Computed values

PBEsol+DMFT run on Co2Mo (Cmcm), at 10 GPa finished: calculated E_g = 0.00 eV
DFT (PBEsol) run on InAl4P4Sb (R3m), -1.5% uniaxial strain along [11-20] finished: min. optical phonon freq. at Γ (imag. as negative) = 38.13 cm^-1
SCAN0 run on CsZnSb (P-6m2) finished: calculated minimum direct band gap = 1.858 eV
LDA+SOC run on Ga3Ir2Ti3 (P-62m) finished: density of states within about 0.2 eV of the Fermi energy = 0.455 states/eV per atom
TPSS run on CaSnTeO6 (P312) finished: cell volume per atom = 13.8 Å3/atom
HSE06 hybrid DFT run on SnCdSr (P63mc) finished: cell volume per atom = 29.3 Å3/atom
r2SCAN+rVV10 run on NiAs-type magnesium telluride (P63/mmc) finished: relative energy vs. the R3m polymorph = 28.11 meV/atom
AM05 run on CaCl2-type GeO2 (Pnnm), at 4.5 GPa finished: calculated minimum direct band gap = 1.882 eV [observed: GeO2 (rutile, P42/mnm) at ambient pressure: optical gap 5.35 eV (direct-allowed transition)]
DFT (PBEsol) run on InHg2KSe4 (I222), +4.5% shear strain between [100] and [010] finished: min. optical phonon freq. at Γ (imag. as negative) = 32.61 cm^-1, relative permittivity ε_r (electronic contribution, averaged over directions) = 7.027, static refractive index n(0) averaged over directions = 2.651
DFT (PBEsol) run on ZnBe3Se4 (P-43m), at 4 GPa (remark: without LO-TO splitting) finished: highest-frequency Γ mode without LO–TO splitting = 585 cm^-1
HSE06 hybrid DFT run on BiTaO4 (Cmc21) finished: calculated minimum direct band gap = 4.339 eV [observed: BiTaO4 (P-1): band gap 3.06 eV (powder, UV-vis diffuse reflectance)]
DFT (PBEsol) run on Sc2Se3 (Immm), +1% uniaxial strain along [010] finished: cell volume per atom = 23.6 Å3/atom
r2SCAN meta-GGA run on SnSc2GeO7 (Cm) finished: lattice parameter a = 6.559 Å, b-axis lattice constant = 8.836 Å, lattice constant c = 5.178 Å, ρ_calc = 4.449 g/cc, average distance from each atom to its closest neighbor = 1.873 Å, conventional unit-cell parameter β = 102.0 °
r2SCAN meta-GGA run on Bi2O2Se (I4/mmm) finished: min. optical phonon freq. at Γ (imag. as negative) = 17.58 cm^-1, average κ_L at 300 K = 1.641 W m⁻¹ K⁻¹, lattice contribution to the thermal conductivity normal to the c axis at 300 K = 1.986 W m⁻¹ K⁻¹, c-axis phonon thermal conductivity κ_ph at T = 300 K = 0.951 W m⁻¹ K⁻¹, isotropic average of the lattice thermal conductivity tensor at 300 K in the absence of isotopic disorder = 1.646 W m⁻¹ K⁻¹ [observed: thermal conductivity 1 W/(m K) (polycrystal, 295 K, measured total), thermal conductivity 1.74 W/(m K) (single crystal, in the basal plane, 300 K, frequency-domain thermoreflectance), thermal conductivity 0.92 W/(m K) (single crystal, along c, 300 K, frequency-domain thermoreflectance)]
rMS-RPBEl run on W5Mo4 (P-3m1) finished: cell volume per atom = 15.7 Å3/atom
rVV10 run on CuPbSeTe (Pmn21) finished: cell volume per atom = 29.1 Å3/atom
DFT (PBEsol) run on ZrGeSb (P4/nmm), -1% uniaxial strain along [001] finished: min. optical phonon freq. at Γ (imag. as negative) = 100.6 cm^-1
rev-vdW-DF2 run on PbOsNbLi (F-43m) finished: Poisson's ratio ν_H in the Hill approximation = 0.349, longitudinal sound velocity v_l (polycrystalline) = 4.252 km/s, polycrystalline shear wave velocity = 2.046 km/s, elastic Debye temperature θ_D = 266.3 K
DFT-LDA run on NiZnSn2O6 (R3) finished: largest on-site spin moment = 1.535 μB
r2SCAN meta-GGA run on CdHgSe2 (Cm), +0.75% biaxial strain in the (001) plane finished: lattice parameter a = 16.21 Å, b-axis lattice constant = 4.393 Å, lattice constant c = 7.494 Å, ρ_calc = 6.654 g/cc, average distance from each atom to its closest neighbor = 2.665 Å, shortest Cd nearest-neighbour distance = 2.657 Å
DFT (PBEsol) run on Sc3VRu4 (P4/mmm) finished: B_0 = 180 GPa
r2SCAN meta-GGA run on RhCoLa (Imma) (remark: not the ground state) finished: min. optical phonon freq. at Γ (imag. as negative) = 92.66 cm^-1
DFT (PBEsol) run on CuHfSc4 (P4/mmm) finished: E_form = -0.05 eV atom⁻¹
r2SCAN meta-GGA run on ordered Sn0.5Si0.125Ge0.375 (Pmm2), +4.5% shear strain between [001] and [100] (remark: without LO-TO splitting) finished: highest-frequency Γ mode without LO–TO splitting = 349 cm^-1